Calculations on Cd<sub>4</sub>MgSTe<sub>4</sub> [#160] with PET-OMAD-S (machine-learned potential) yield a lowest optical phonon at the zone centre (negative if imaginary) of 20.37 cm⁻¹.
Calculations on YbZnSbF [#129] with GGA-PBEsol yield an onset of strong absorption (10 per μm) of 2.217 eV, a reflectance at 589 nm of 40.12 %, a refractive index at 589 nm of 4.436, an extinction coefficient at 589 nm of 0.287, a refractive index at 193 nm of 0.658 and an extinction coefficient at 193 nm of 1.832.
Calculations on Ruddlesden-Popper Sr<sub>2</sub>TiO<sub>4</sub> [#139] (+0.5% biaxial strain parallel to (001)) with rigid-ion Morse (force field) yield an energy relative to the unstrained cell of 0.409 meV/atom and a mean in-plane stress, positive in tension of 0.933 GPa.
Calculations on Ca<sub>2</sub>FeO<sub>3</sub>Cl [#129] (-1% biaxial strain parallel to (001)) with GGA-PBEsol yield a volume of 13.8 Å³/atom. In experiments on unstrained Ca2FeO3Cl (P4/nmm), the volume is 14.44 Å³/atom (diffraction).